Simulation summary

1. (10-1) sarcopside-type Mg3(PO4)2 surface: DFT-r2SCAN surface energy 0.8 J/m²
2. Rb2MgZn2Si2H12 in R-3m: DFT-r2SCAN energy of formation -0.1 eV per atom
3. Ga2SnBi2 in I4/mmm: r2SCAN+rVV10 energy of formation 0.2 eV per atom
4. Cd3Sb2Br6 in R-3m: DFT-HSE06 calculated band gap 0.9 eV
5. CsCu6O8 in P42/nmc: DFT-r2SCAN shear modulus 8 GPa, Young's modulus 21 GPa
6. Zr2TiO6 in P321: DFT-r2SCAN volume 12 Å³ per atom
7. Ca2HfZrN4 in P2/m: DFT-r2SCAN shear modulus 137 GPa, Young's modulus 327 GPa
8. Pb3Er8Bi5Te24 in Cm: RPBE (remark: on (001)) double layer's capacitance in RPBE 13.6 μF/cm², potential of zero charge in RPBE 0.50 V
9. PtCd4 in Im-3m, (110) surface: DFT-r2SCAN surface energy 0.9 J/m²
10. CsSrCaLaMg8Al8N16 in I-4: DFT-r2SCAN volume 13 Å³ per atom
11. wolframite-type NiMoO4 in P2/c: r2SCAN+U net moment 0.0 μB per atom
12. Sr15B4N14 in P4: DFT-r2SCAN shear modulus 16 GPa, Young's modulus 44 GPa
13. FeAl2Te4 in I-4: DFT-HSE06 calculated least direct gap 2.24 eV, calculated band gap with spin-orbit coupling 2.12 eV
14. La2ScZrSnSiN in C2/m: DFT-r2SCAN (remark: the magnetic order is undecided) largest atomic moment 0.16 μB, magnetisation 0.10 T, size of the spin polarisation at Fermi level 0.00 %
15. Bi2Hf5N4 in P-3m1: r2SCAN+rVV10 energy of formation -1.5 eV per atom
16. Lu15BiO24 in R-3: DFT-HSE06 calculated least direct gap 4.37 eV, calculated band gap with spin-orbit coupling 3.96 eV
17. Hf9Ti3Os8Pd8 in C2/m: DFT-r2SCAN volume 16 Å³ per atom
18. Na2AgSb in Cmcm: DFT-r2SCAN volume 26 Å³ per atom [experimental value: volume = 26.50 Å³/atom (diffraction)]
19. WMoO6 in P21/m: r2SCAN+rVV10 energy of formation -2.2 eV per atom
20. BaPt4P6 in R-3: DFT-r2SCAN net moment 0.0 μB per atom
21. La5Sn3 in P63/mcm: DFT-r2SCAN bulk modulus 48 GPa
22. CaPtAs in I41md: DFT-r2SCAN volume 21 Å³ per atom
23. Cs3Al11O18 in P-3m1: DFT-r2SCAN shear modulus 51 GPa, Young's modulus 132 GPa
24. Sn2W8Se13S16 in P-1: DFT-HSE06 calculated least direct gap 1.45 eV
25. Bi12TeO20 in I23: r2SCAN+rVV10 density 9.17 g/cm³, energy above competing phases 48 meV/atom, cohesive energy 4.02 eV/atom
26. AgCdZnAlS4 in I-4, Pd_Ag defect: the study of a defect (r2SCAN+rVV10, along one configuration coordinate) room-temperature width of the acceptor's emission band 0.36 eV, defect's Huang-Rhys factor 16.6
27. Mg8Cu9Be4 in P1: DFT-PBEsol net moment 0.0 μB per atom
28. SrNb2O6 in Amm2: DFT-HSE06 calculated band gap 3.3 eV [experimental value: SrNb2O6 (P21/c): band gap = 4.18 eV (powder, UV-vis diffuse reflectance absorption edge)]
29. YAgZrF8 in C2/c: DFT-HSE06 calculated least direct gap 6.04 eV, calculated band gap with spin-orbit coupling 5.89 eV, density 5.13 g/cm³, energy above competing phases 15 meV/atom
30. Y2CoAl in P63/mmc: DFT-r2SCAN calculated band gap 0.0 eV
31. Sr2ThSi4O12 in P4/nbm: DFT-PBEsol density 4.55 g/cm³
32. KLa2AgTe4 in P21/c: DFT-r2SCAN net moment 0.0 μB per atom